{"formula": "As2 Se4 V5", "sg": "Pnnm", "xc": "r2SCAN+rVV10", "calculated band gap [eV]": 0.0}
{"formula": "As1 Ba1 Cu1 Mn1 Te1", "sg": "P4/nmm", "xc": "HSE06", "calculated band gap [eV]": 1.1}
{"formula": "Mn1 Rh3 Sb4", "sg": "P2/m", "xc": "r2SCAN+rVV10", "calculated band gap [eV]": 0.0}
{"formula": "Bi1 O4 Ru1", "sg": "C2/c", "xc": "HSE06", "calculated band gap [eV]": 1.2}
{"formula": "Cu2 O5 Sn2", "sg": "P42", "xc": "r2SCAN+rVV10", "calculated band gap [eV]": 0.0}
{"formula": "Li1 N4 Si3", "sg": "Pbcn", "xc": "r2SCAN", "calculated band gap [eV]": 4.1}
{"formula": "Al3 Co8 Fe4 P1", "sg": "Pm-3m", "xc": "r2SCAN", "calculated band gap [eV]": 0.0}
{"formula": "Al5 Be4 In4 Li1 N20 Si6", "sg": "Pc", "xc": "r2SCAN", "calculated band gap [eV]": 3.5}
{"formula": "Au2 Co1 Fe1", "sg": "P4/nmm", "xc": "r2SCAN", "calculated band gap [eV]": 0.0}
{"formula": "Pt1 Sr3 Te4", "sg": "P4/nmm", "xc": "r2SCAN", "calculated band gap [eV]": 0.0}
{"formula": "In1 Se2 Y1", "sg": "R-3m", "xc": "HSE06", "calculated band gap [eV]": 1.2}
{"formula": "Hg2Zn3O5", "sg": "Pc", "xc": "r2SCAN+rVV10", "calculated band gap [eV]": 1.1}
{"formula": "β-TeO2", "sg": "Pbca", "xc": "HSE06", "calculated band gap [eV]": 3.3, "experiment": "optical gap 3.7 eV (optical absorption)"}
{"formula": "Cu2 F1 N1 O4", "sg": "Fdd2", "xc": "HSE06", "calculated band gap [eV]": 3.6}
{"formula": "As5 Ba2 La2 Nb1", "sg": "Pnma", "xc": "r2SCAN", "calculated band gap [eV]": 0.4}
{"formula": "Hf3 S5", "sg": "P-1", "xc": "r2SCAN+rVV10", "calculated band gap [eV]": 0.0}
{"formula": "Be19 Rh40 Si21", "sg": "I4/m", "xc": "r2SCAN", "calculated band gap [eV]": 0.0}
{"formula": "Li4 Nb1 O5", "sg": "C2/c", "xc": "HSE06", "calculated band gap [eV]": 2.7}
{"formula": "CrSeBr", "sg": "P-3m1", "xc": "r2SCAN+rVV10", "calculated band gap [eV]": 1.0}
{"formula": "ordered Rb0.75K0.25BF4", "sg": "P21/m", "xc": "HSE06", "calculated band gap [eV]": 10.3}
{"formula": "Tl4Ca3O9", "sg": "Cm", "xc": "DD-r2SCANH with spin-orbit coupling", "calculated band gap [eV]": 2.0}
{"formula": "Y2ScO3N", "sg": "R3m", "xc": "HSE06", "calculated band gap [eV]": 3.7}
{"formula": "Ge5 H8 N4 S10 Zn2", "sg": "I-4", "xc": "HSE06", "calculated band gap [eV]": 4.0}
{"formula": "C2 Ca1 O6 Sn1", "sg": "Pc", "xc": "r2SCAN", "calculated band gap [eV]": 4.3}